Formula; Symmetry; Case; Method; Remark; Result; measured
KMnO4; I41/a; -; r2SCAN+rVV10; -; computed energy band gap 2.07 eV; -
barium sulfate; F-43m, No. 216; -; GGA-PBE; -; "D_calc 3.84 g/cm³; energy relative to competing phases 136 meV per atom; E_coh per atom 5.00 eV/atom"; "BaSO4 (Pnma): cohesive energy 2929 kJ/mol, or 5.06 eV per atom (298 K, standard enthalpy of atomisation); BaSO4 (rhombic, Pnma): density 4.5 g/cm³"
As1 Sb1 Y2; P6_3/mmc, No. 194; -; r2SCAN+rVV10; -; "D_calc 5.71 g/cm³; energy relative to competing phases 48 meV per atom; E_coh per atom 5.21 eV/atom; density of states at the Fermi energy 0.14 per eV per atom"; -
Dy3S3I2Br; C2/m; -; GGA-PBE; 4f moments left out; magnetization M 0.00 Bohr magnetons per atom; -
Cl6 Co1 Hf1; P-31c, No. 163; -; r2SCAN+U+rVV10; -; computed energy band gap 3.29 eV; -
Ho1 Zn2; Imma, No. 74; -; GGA-PBE; -; bulk modulus 68 GPa; -
Ca1 O6; Fddd, No. 70; -; r²SCAN; -; magnetization M 0.00 Bohr magnetons per atom; -
Be1 Ge2 N4 Zn1; Amm2, No. 38; -; r2SCANh; -; formation enthalpy -0.48 eV/atom; -
sodium periodate; P3_121, No. 152; -; GGA-PBE; -; volume 23.5 Å^3/atom; NaIO4 (I41/a): volume 14.18 Å³/atom (diffraction)
cesium manganese trichloride; R-3m, No. 166; -; r2SCAN+U+rVV10; -; "D_calc 3.55 g/cm³; energy relative to competing phases -23 meV per atom"; density 3.48 g/cm³ (CsMnCl3 I (rhombohedral, 9-layer), immersion)
Al1 Fe1 O8 P2; P1, No. 1; -; r2SCAN+U; -; formation enthalpy -2.56 eV/atom; -
Mg2P2O7·3H2O; P1; -; r²SCAN; -; computed energy band gap 6.19 eV; -
Al1 Ti2; P6_3/mmc, No. 194; -; the RPA on formation and cohesion (on PBEsol's orbitals); -; cohesive energy in the random-phase approximation 4.29 eV/atom; -
CoSiAs2O6; Ima2; -; r2SCAN+U; -; "D_calc 3.51 g/cm³; energy relative to competing phases 70 meV per atom"; -
Cu3 Fe4 O12 Sc1; Im-3, No. 204; -; r2SCAN+U; -; "G 94.7 GPa; modulus of elasticity in tension 247 GPa"; -
Ru1 S2 Ta2; I4/mmm, No. 139; -; GGA-PBE; -; formation enthalpy -0.54 eV/atom; -
Ag1 Al1 Ca6; Pmn2_1, No. 31; -; GGA-PBE; -; "D_calc 2.24 g/cm³; energy relative to competing phases 32 meV per atom; E_coh per atom 2.32 eV/atom; density of states at the Fermi energy 1.01 per eV per atom"; -
Cl6 Mo1 Nb1; C2, No. 5; -; r2SCAN+U; -; computed energy band gap 0.39 eV; -
Tl2O3; C2/m; -; r²SCAN; -; formation enthalpy -0.71 eV/atom; Tl2O3 (C-M2O3 type, Ia-3): formation enthalpy -395 kJ/mol (298 K)
Cs2 Mg1 Pb4; P2_1, No. 4; without spin polarization; GGA-PBE; -; formation enthalpy -0.17 eV/atom; -
Co2 Gd6 Sn1; Immm, No. 71; -; GGA-PBE; -; "D_calc 8.39 g/cm³; energy relative to competing phases 21 meV per atom; E_coh per atom 4.23 eV/atom; density of states at the Fermi energy 0.76 per eV per atom"; -
Li1 O6 Rb1 Sb2; R-3, No. 148; -; r2SCAN+rVV10; -; magnetization M 0.00 Bohr magnetons per atom; -
Li1 Na1 O6 V2; C2, No. 5; -; r²SCAN; -; formation enthalpy -2.51 eV/atom; -
ZnIn2Se4; I-4; -; r²SCAN; -; volume 27.5 Å^3/atom; volume 26.60 Å³/atom (diffraction)
Sr2La2Ni2O7; P-1; -; a learned potential, which relaxed it where DFT didn't; -; "average atomic volume at the MLIP-relaxed geometry 13.68 Å^3/atom; MLIP formation energy of the MLIP-relaxed structure -2.709 eV/atom; ΔE_hull from MLFF-only structural relaxation 78 meV per atom"; -
lithium peroxide; C2/m, No. 12; -; a learned potential, on a structure that the potential relaxed and DFT didn't; -; "V_MLIP (MLIP-relaxed geometry, not DFT-relaxed) 8.72 Å^3/atom; MLFF formation energy E_form of the MLFF-optimised structure without DFT re-optimisation -1.623 eV/atom; ML-potential decomposition energy (negative if stable, structure relaxed by the potential and not by DFT) 21 meV per atom"; "Li2O2 (P63/mmc): formation enthalpy -636 kJ/mol (298 K); LiO (P63/mmc): volume 8.37 Å³/atom (diffraction)"
La1 Sb1 Sc1; I4/mmm, No. 139; -; r²SCAN; -; computed energy band gap 0.00 eV; -
La4 O5 Te1; I-4, No. 82; -; r²SCAN; -; volume 20.0 Å^3/atom; -
CoGeO3; Cmmm; -; r2SCAN+U; -; magnetization M 0.40 Bohr magnetons per atom; -
Ni3 Sc1 Th6; P6_3mc, No. 186; -; DFT-LDA; -; computed energy band gap 0.00 eV; -
Pd1 S2 Zr1; P3m1, No. 156; -; r²SCAN; -; magnetization M 0.00 Bohr magnetons per atom; -
Fe1 Ni1 P2; Pmc2_1, No. 26; -; r²SCAN; -; "D_calc 6.37 g/cm³; energy relative to competing phases 64 meV per atom; E_coh per atom 4.43 eV/atom; density of states at the Fermi energy 0.36 per eV per atom"; -